Calculated properties

At the PET-OMat-S+D3(BJ) (machine-learned potential) level, α-cristobalite GeO$_{2}$ (space group P4$_{1}$2$_{1}$2) shows an elastic constant C$_{44}$ of 43.30 GPa, a Poisson's ratio (Voigt–Reuss–Hill average) of 0.129, a longitudinal sound velocity v$_{l}$ (polycrystalline) of 3.645 km/s, a S-wave velocity of the polycrystalline material of 2.380 km/s and an elastic-constant Debye temperature T$_{D}$ of 317.8 K. When GeO2 (amorphous, vitreous) is measured, the Poisson's ratio is 0.19 (77 K). When GeO2 (rutile, P42/mnm) is measured, the longitudinal speed of sound is 8.56 km/s (298 K), the transverse speed of sound is 4.85 km/s (polycrystal) and the Debye temperature is 773.3 K (293 K, from elastic constants, Hill average of single-crystal elastic constants, ultrasonic pulse).
At the SCAN level, Pd shows an elastic constant C$_{44}$ of 64.89 GPa, a Poisson's ratio (Voigt–Reuss–Hill average) of 0.401, a longitudinal sound velocity v$_{l}$ (polycrystalline) of 4.610 km/s, a S-wave velocity of the polycrystalline material of 1.878 km/s and an elastic-constant Debye temperature T$_{D}$ of 258.0 K. As measured, it has a C44 of 71.73 GPa (fcc, single crystal, 300 K, adiabatic), a Poisson's ratio of 0.393 (polycrystal, static optical interferometry), a longitudinal speed of sound of 4540 m/s (fcc, 293 K), a transverse speed of sound of 1932 m/s, or 1.932 km/s (polycrystal, 293 K) and a Debye temperature of 275 K.
According to PET-OMAD-S (machine-learned potential), V$_{2}$HfCN$_{2}$ (space group P3m1) has an elastic constant C$_{44}$ of 188.5 GPa.
At the PET-OMat-S (machine-learned potential) level, Ta$_{3}$Zr$_{2}$CrN$_{6}$ (space group P3m1) shows an elastic constant C$_{44}$ of 162.1 GPa.
At the PBE level, Pt (space group Fm-3m) shows an elastic constant C$_{44}$ of 64.87 GPa, a Poisson's ratio (Voigt–Reuss–Hill average) of 0.397, a longitudinal sound velocity v$_{l}$ (polycrystalline) of 3.922 km/s, a S-wave velocity of the polycrystalline material of 1.623 km/s and an elastic-constant Debye temperature T$_{D}$ of 218.7 K. Experimentally, it has a C44 of 76.5 GPa (fcc), a Poisson's ratio of 0.39 (298 K, annealed), a longitudinal speed of sound of 4.08 km/s (ultrasonic), a transverse speed of sound of 1730 m/s (293 K) and a Debye temperature of 237 K (compiled low-temperature limit).
According to PBE, Pb$_{2}$CdSn$_{3}$Te$_{6}$ (space group P4/mmm) (remark: doubtful) has an elastic constant C$_{44}$ of 13.35 GPa, a Poisson's ratio (Voigt–Reuss–Hill average) of 0.256, a longitudinal sound velocity v$_{l}$ (polycrystalline) of 3.229 km/s, a S-wave velocity of the polycrystalline material of 1.851 km/s and an elastic-constant Debye temperature T$_{D}$ of 190.1 K.
According to PBEsol, B2 RhAl (space group Pm-3m) has an elastic constant C$_{44}$ of 120.1 GPa, a Poisson's ratio (Voigt–Reuss–Hill average) of 0.297, a longitudinal sound velocity v$_{l}$ (polycrystalline) of 6.498 km/s, a S-wave velocity of the polycrystalline material of 3.494 km/s and an elastic-constant Debye temperature T$_{D}$ of 492.3 K.
According to SevenNet-l3i5 (machine-learned potential), ZrVN$_{2}$ (space group P-3m1) has an elastic constant C$_{44}$ of 88.81 GPa, a Poisson's ratio (Voigt–Reuss–Hill average) of 0.351, a longitudinal sound velocity v$_{l}$ (polycrystalline) of 8.190 km/s, a S-wave velocity of the polycrystalline material of 3.919 km/s and an elastic-constant Debye temperature T$_{D}$ of 593.2 K.